Calculated properties

We ran r2SCANh on BaFe2Se3 in Pnma and found that its volume is 25.7 Å³ per atom. When it is measured, the volume is 25.21 Å³/atom (300 K, diffraction).

When orthorhombic lead hafnate in Pbam is calculated with r2SCAN0, the elastic constant C33 is 271 GPa, the elastic constant C44 is 83.3 GPa and the elastic constant C66 is 89.7 GPa.